DFT results

Q: What does r2SCAN-L give for D022 VNi3 (I4/mmm, no. 139)?
A: The lattice parameter along the a axis is 3.516 Å and the cell length c is 7.177 Å.
In experiments on VNi3 (I4/mmm), a = 3.54, c = 7.22 Å (diffraction).

Task: estimate the RPBE result for C15 NbCo2 (Fd-3m, no. 227).
Answer: E_f -0.13 eV/atom
Experiment gives NbCo2 (Fd-3m) a formation enthalpy of -13.7 kcal/mol, or -0.198 eV/atom (298 K).

Task: estimate the optB86b-vdW result for CsCdAuS2 (Cmme, no. 67).
Answer: E_f -0.78 eV/atom

Task: estimate the PBE+D3 result for CsTbCdSe3 (Cmcm, no. 63).
Answer: lattice parameter along the a axis 4.242 Å, b lattice parameter 15.871 Å and cell length c 11.052 Å
In experiments on it, a = 4.261, b = 15.832, c = 11.11 Å (153 K, diffraction, on the paper's own axes).

Task: estimate the r2SCAN result for FeAl2O4 (Fd-3m).
Answer: E_f -2.74 eV/atom
In the lab, it shows a formation enthalpy of -472.18 kcal/mol (298 K).

Task: estimate the HSEsol result for monoclinic Li2ZrO3 (C2/c, no. 15).
Answer: mean atomic volume 9.8 A^3/atom

Task: estimate the LC-ωPBE result for TlBiTe2 (R-3m, no. 166) (after r2SCAN+rVV10 structural relaxation).
Answer: calculated direct band gap 4.11 eV

Q: What does PBE+D3 give for rocksalt MnO (remark: D3 may have made this false; in its own antiferromagnetic order)?
A: The magnetization M is 0.00 μB/atom.

Task: estimate the RPBE result for monoclinic CuF2 (P21/c).
Answer: mean atomic volume 14.2 A^3/atom
When CuF2 (P21/c) is measured, the volume is 11.45 Å³/atom (diffraction).

Task: estimate the rVV10 result for K2NiF4-type Ba2ZrS4.
Answer: calculated direct band gap 0.82 eV

Task: estimate the rev-vdW-DF2 result for Ba2BiInS5 (Cmc21).
Answer: mean atomic volume 27.1 A^3/atom
Experimentally, it has a volume of 27.36 Å³/atom (293 K, diffraction).

Q: What does r2SCAN+rVV10 give for Heusler Ru2MnGe?
A: The mean atomic volume is 13.2 A^3/atom.